First-principles data

Compound, Space group, System, Theory, Remark, Result, lab value
H2SO4, C2/c, -, diffusion Monte Carlo on cohesion (with LDA's fixed nodes), -, cohesive energy E_coh from diffusion quantum Monte Carlo 3.84 eV per atom, -
Cu3Co3O8, Pmm2, -, DFT-r2SCAN, -, highest magnetic moment on any atom 2.45 μB; saturation magnetisation μ_0M_s 0.09 T; absolute DOS spin polarization at EF 17 %; FM stabilisation energy against the most favourable competing order -41 meV per magnetic atom, -
Mg2CoMn3O8, C2/m, -, DFT-r2SCAN, -, net spin moment 0.6 μB/atom, -
ScB2C, Pbam, -, DFT-PBE, -, modulus of rigidity 155 GPa; Young's modulus E 367 GPa, -
Rb2PdTe2, Immm, -, DFT-r2SCAN, -, computed smallest valence-to-conduction band separation at the same k-point 1.42 eV, -
monoclinic double perovskite Sr2CoIrO6, C2/m, -, DFT-r2SCAN, -, formation enthalpy -2.0 eV per atom, -
MnB2O4, C2/c, -, r2SCAN+U+rVV10, -, formation enthalpy -2.5 eV per atom, -
K2CrF5, P4/mmm, -, r2SCAN+U, -, volume 17 Å³/atom, -
Ca3Ru6Al2Ge4, I4/mmm, -, DFT-r2SCAN, -, volumetric mass density 6.48 g cm⁻³; energy of cohesion 4.91 eV per atom; density of states at the Fermi energy 0.49 per eV per atom, -
B20 PtGa, -, -, DFT-r2SCAN, -, volumetric mass density 14.77 g cm⁻³; energy of cohesion 4.94 eV per atom; density of states at the Fermi energy 0.21 per eV per atom, -
MnCrO3, R3, -, r2SCAN+U, -, volume 10 Å³/atom, -
Ca2CoFeO6, P21/c, transition: Curie, PBE+U linear response, -, Weiss temperature from linear-response exchange parameters 544 K; linear-response magnon bandwidth W 207 meV, -
CuReO4, P2/c, -, DFT-r2SCAN, -, formation enthalpy -1.4 eV per atom, -
MnGeO3, Pnma, -, r2SCAN+U, -, net spin moment 0.0 μB/atom, -
YbNiO3, P21/c, -, r2SCAN+U, -, volume 10 Å³/atom, volume = 10.35 Å³/atom (diffraction)
Pr2ZrTiAs2, P-4m2, -, DFT-r2SCAN, 4f moments left out, highest magnetic moment on any atom 0.35 μB; saturation magnetisation μ_0M_s 0.02 T; absolute DOS spin polarization at EF 0.0 %; FM stabilisation energy against the most favourable competing order 114 meV per magnetic atom, -
CuS, R3m, -, DFT-PBE, -, net spin moment 0.0 μB/atom, -
Ba2H3Cl, P-3m1, -, r2SCAN+rVV10, -, formation enthalpy -1.3 eV per atom, -
NbRh2Be, P4/mmm, -, DFT-r2SCAN, -, computed band gap 0.0 eV, -
LiYSi, P-62m, -, DFT-PBE, -, volume 20 Å³/atom, -
YSbO4, P2/c, -, DFT-HSE06, -, net spin moment 0.0 μB/atom, -
Ca2BiNbO6, R3, -, DFT-HSE06, -, computed band gap 4.0 eV, -
CaTi2O4, Cmcm, -, r2SCAN+U+rVV10, -, volume 11 Å³/atom, volume = 10.87 Å³/atom (diffraction)
Al2SiO5, P21, -, DD-r2SCANH, -, computed band gap 10.2 eV, "Al2SiO5 (Pnma): band gap = 9.1 eV (single crystal, XPS valence edge plus core-level electron energy loss onset)"